Within GW (G0W0 from PBE), BeO [P42/mnm] (+2.25% shear strain between [100] and [001]) is found to have a calculated Eg (direct) of 9.978 eV. As measured, unstrained BeO (wurtzite, P63mc) has a band gap of 10.6 eV.
Within MACE-MPA-0 (machine-learned potential), Ni1 Rh1 Ru2 [P3m1] (remark: without LO-TO splitting) is found to have an ω_max(Γ) of 239 1/cm.
Within r2SCAN meta-GGA, body-centered cubic potassium (+2% uniaxial strain along [110], other dimensions held) is found to have an electron-phonon coupling constant λ of 0.107 and an electronic mean free path ℓ at room temperature of 61.76 nm. In experiments on unstrained K (Im-3m), the electron–phonon coupling constant is 0.13 (recommended thermodynamic lambda).
Ag1 Al5 Mo1 W1 [P4/mmm] was studied in r2SCAN meta-GGA, where its min. optical phonon freq. at Γ (imag. as negative) equals 66.52 1/cm.
bismuth oxyselenide (Bi2O2Se) [I4/mmm] (+2.25% biaxial strain in the (001) plane) was studied in DFT (PBEsol), where its mean atomic volume equals 19 Å³ per atom. In experiments on unstrained Bi2O2Se (I4/mmm), the volume is 18.49 Å³/atom (diffraction).
Within DFT (PBEsol), indium phosphide (InP) is found to have an electron band mass of 0.04 m_0. As measured, InP (F-43m) has an electron mass of 0.079 m_e.
Within DFT (PBEsol), Li2BrCl [P4/mmm] is found to have a calculated energy gap of 5.6 eV.
Within PET-OMAD-S (machine-learned potential), As1 B1 In1 N1 [R3m] (remark: without LO-TO splitting) is found to have an ω_max(Γ) of 950 1/cm.